Measurements on HgBr (I4/mmm) find a volume of 30.00 Å³/atom (diffraction). Within r2SCAN+D3(BJ), HgBr (space group I4/mmm) is found to have a volume of 30 Å³ per atom. In the lab, ZnS (F-43m) shows a volume of 19.84 Å³/atom (diffraction). zincblende ZnS was studied in Stillinger-Weber (force field), where its volume equals 20 Å³ per atom. Cu4Mn (space group R-3m) (at 4.5 GPa) was studied in MACE-MPA-0 (machine-learned potential), where its volume equals 12 Å³ per atom. Within BLYP, Nb2LiKO6 (space group R3) is found to have a volume of 13 Å³ per atom. Cu3YBa2O8 (space group P4/mmm) (at 2 GPa) was studied in DFT-r2SCAN, where its volume equals 12 Å³ per atom. Zr3HfSi8 (space group C222) was studied in DFT-PBE, where its volume equals 17 Å³ per atom. Within EAM (force field), AlCu3Ag (space group R3m) is found to have a volume of 14 Å³ per atom. Within DFT-r2SCAN, Al2In3N5 (space group R3m) is found to have a volume of 13 Å³ per atom. TiMgGeO5 (space group Amm2) (+4.5% biaxial strain in the (100) plane) was studied in rigid-ion Morse (force field), where its volume equals 12 Å³ per atom. AlIn3NSb3 (space group Pmm2) (+1% biaxial strain in the (001) plane) was studied in PET-OMat-S (machine-learned potential), where its volume equals 29 Å³ per atom. Within DFT-PBEsol, Ti2W5 (space group Fmmm) (-1% uniaxial strain along [100]) is found to have a volume of 16 Å³ per atom. BiFeSrBaO6 (space group F-43m) (+1.2% biaxial strain in the (001) plane) was studied in DFT-PBEsol (remark: not the ground state), where its volume equals 14 Å³ per atom. YH2F (space group P4/mmm) (at 1.5 GPa) was studied in DFT-PBEsol, where its volume equals 19 Å³ per atom. Experiment gives unstrained In2Ge2O7 (C2/m) a volume of 12.73 Å³/atom (300 K, diffraction). Within PET-OMat-S (machine-learned potential), monoclinic In2Ge2O7 (-1% uniaxial strain along [010]) is found to have a volume of 13 Å³ per atom. Within DFT (LDA), PtPdNi2Si4 (space group Pm) (-1% biaxial strain in the (010) plane) is found to have a volume of 13 Å³ per atom. BiLa2Sb3 (space group Aem2) was studied in DFT-PBEsol, where its volume equals 30 Å³ per atom. In experiments on HgCl (I4/mmm), the volume is 27.35 Å³/atom (diffraction). calomel (HgCl) was studied in DFT (LDA), where its volume equals 25 Å³ per atom. Experiment gives ZnCa2N2 (I4/mmm) a volume of 16.26 Å³/atom (diffraction). ZnCa2N2 (space group I4/mmm) was studied in DFT-PBE, where its volume equals 16 Å³ per atom. Within DFT-PBEsol, NiLiO2 (space group R-3m) (at 10 GPa) is found to have a volume of 8 Å³ per atom. ZrMoN2 (space group P-6m2) was studied in SCAN, where its volume equals 11 Å³ per atom. Measurements on InLi (Fd-3m) find a volume of 19.53 Å³/atom (diffraction). Within PBE+D3(BJ), InLi (space group Pm-3m) is found to have a volume of 18 Å³ per atom. HfLi8O6 (space group R-3) (-1.2% biaxial strain in the (11-20) plane) was studied in PET-OMAD-S+D3(BJ) (machine-learned potential), where its volume equals 8 Å³ per atom. Within GFN1-xTB (tight binding), Al4P3As (space group Cm) (-3.6% uniaxial strain along [010]) is found to have a volume of 21 Å³ per atom. In experiments on unstrained Nb3Br8 (R-3m), the volume is 25.64 Å³/atom (diffraction). β-Nb3Br8 (+2% biaxial strain in the (0001) plane) was studied in PBE+D3(BJ), where its volume equals 26 Å³ per atom. WMo3 (space group P4/mmm) (+1.5% biaxial strain in the (001) plane) was studied in EAM (force field), where its volume equals 16 Å³ per atom. Within DFT-PBEsol, CdAlGaS4 (space group I-4) (-1% biaxial strain in the (110) plane) is found to have a volume of 22 Å³ per atom. Within AM05, Ru2NbTa (space group P4/mmm) (-3.6% biaxial strain in the (001) plane) is found to have a volume of 15 Å³ per atom. W3TaSe5Te3 (space group Pm) (+0.75% uniaxial strain along [100]) was studied in PBE+D3(BJ), where its volume equals 22 Å³ per atom. Within MACE-MPA-0+D3(BJ) (machine-learned potential), AlBN2 (space group Amm2) (at 4 GPa) is found to have a volume of 10 Å³ per atom. WMnSrBaO6 (space group F-43m) (at 4 GPa) was studied in SevenNet-0 (machine-learned potential), where its volume equals 14 Å³ per atom. Ag2Li4BiSb (space group P4/nmm) (-0.5% uniaxial strain along [100]) was studied in PET-OMat-S (machine-learned potential), where its volume equals 19 Å³ per atom. Within DFT-PBE, PtCoFe6 (space group P4/mmm) (-2% uniaxial strain along [110]) is found to have a volume of 12 Å³ per atom.